With GFN1-xTB (tight binding), we obtain for δ′-dititanium nitride (biaxially strained by -1% in the (001) plane) an average volume per atom of 12.2 Å³ per atom. As measured, unstrained Ti2N (I41/amd) has a volume of 12.58 Å³/atom (diffraction).

Calculations on B2 CoHf (Pm-3m) with PBEsol (remark: not the ground state) yield a calculated band gap E_g of 0.00 eV.

With SevenNet-l3i5 (machine-learned potential), we obtain for PbSO4 (Pmn21) an average volume per atom of 15.8 Å³ per atom.

Calculations on In2Al3As4Sb (R3m) with PBEsol yield an a-axis lattice constant of 4.202 angstrom, a cell length c of 51.38 angstrom, a mass density of 4.642 g/cc, an average distance from each atom to its closest neighbor of 2.509 angstrom, a distance from aluminum to the closest atom in its first coordination shell of 2.449 angstrom and a distance from Al to its farthest first-shell neighbor of 2.615 angstrom.

Calculations on cubic Co4TiAl3 (Im-3m) with EAM (force field) yield a frequency of the lowest Γ-point optical mode (negative values denote imaginary frequencies) of -61.71 cm^-1.

With revPBE, we obtain for TiMoHf2 (Fm-3m) a calculated band gap E_g of 0.00 eV.

Calculations on orthorhombic PdAuSn8 (C222) (under biaxial strain of +2% in the (001) plane, other dimensions fixed) with PBE yield an average distance from each atom to its closest neighbor of 2.862 angstrom, a distance from tin to the closest atom in its first coordination shell of 2.852 angstrom and a distance from Sn to its farthest first-shell neighbor of 3.168 angstrom.

With LDA, we obtain for monoclinic ScGaAl2N4 (Pm) an average volume per atom of 11.4 Å³ per atom.

Calculations on trigonal Mg2ZnO3 (P-3m1) (biaxially strained by +0.5% in the (11-20) plane) with WC yield a hole eff. mass (directional harmonic avg.) of 1.065 m_e.

Calculations on trigonal Zr2S3Te (P3m1) (biaxially strained by +3% in the (0001) plane) with PBE+rVV10L yield a DOS near E_F (about ±0.2 eV) of 0.443 states/eV per atom.

Calculations on trigonal MgZnO2 (P3m1) with HSE06@PBE yield a calculated E_g (direct) of 3.491 eV. In the lab, MgZnO2 (alloy, P63mc) shows a band gap of 4.5 eV (film).

With MS2, we obtain for rutile TaO2 (P42/mnm) a calculated band gap E_g of 0.00 eV. In experiments on TaO2 (P42/mnm), the band gap is 0.3 eV (film, spectroscopic ellipsometry).

With MACE-MPA-0 (machine-learned potential), we obtain for CdMn2Te3 (P3m1) (+2% uniaxial strain along [0001]) a strain energy of 1.195 meV per atom and a uniaxial stress (+ tensile, − compressive) of 0.770 GPa.

Calculations on Ga5InP6 (P3m1) with r2SCAN+D3(BJ) (remark: doubtful: it includes the strain energy of another functional's geometry) yield an enthalpy of formation of -0.46 eV atom⁻¹.

With PBE, we obtain for hexagonal NaNbS2 (P6_3/mmc) (biaxially strained by -0.75% in the (0001) plane) (remark: without LO-TO splitting) a maximum zone-center phonon frequency (no LO-TO splitting) of 411 cm^-1.

Calculations on Mg2HgS2Se (P3m1) with HSE03 yield a calculated band gap E_g of 1.42 eV.

With PBE, we obtain for cubic BaSrCr2O6 (Fm-3m) (under biaxial strain of +3% in the (001) plane, other dimensions fixed) a DOS near E_F (about ±0.2 eV) of 0.779 states/eV per atom and a largest atomic spin magnetic moment of 1.483 μ_B.

Calculations on RbMg2AsSe (I-4m2) (-1.5% biaxial strain in the (001) plane) with PBEsol+D3 yield an average volume per atom of 30.9 Å³ per atom.

With HSEsol, we obtain for YAlN2 (P3m1) (on the lattice of InAlN2) a calculated band gap E_g of 2.96 eV.

Calculations on rhombohedral Ga2TeSe (R3m) (under 3 GPa pressure) with PBE+D3(BJ) (remark: doubtful: the gap is so narrow that the bands may be crossed or inverted) yield a calculated E_g (direct) of 0.197 eV. Experimentally, GaTe0.5Se0.5 (alloy, monoclinic, C2/m) has a band gap of 1.8 eV (nanostructure, photoluminescence).

With r2SCAN, we obtain for W2VGe2Si4 (C2/m) a mass density of 9.100 g/cc, an average distance from each atom to its closest neighbor of 2.586 angstrom, an a-axis lattice constant of 12.08 angstrom, a cell parameter along the b axis of 4.552 angstrom, a cell length c of 4.571 angstrom and a conventional-cell β of 100.9 degrees.

With HSEsol, we obtain for monoclinic nickel diphosphide (C2/c) (biaxially strained by -0.8% in the (100) plane) a calculated E_g (direct) of 1.355 eV. Measurements on unstrained NiP2 (C2/c) find an optical gap of 0.73 eV (298 K).

With LDA, we obtain for trigonal GeSSe (P3m1) (remark: without LO-TO splitting) a maximum zone-center phonon frequency (no LO-TO splitting) of 353 cm^-1.

With LAK, we obtain for MnPt (P4/mmm) (remark: doubtful: it relaxed to a cell whose proportions differ from the given one's by over 8%) an enthalpy of formation of -0.77 eV atom⁻¹.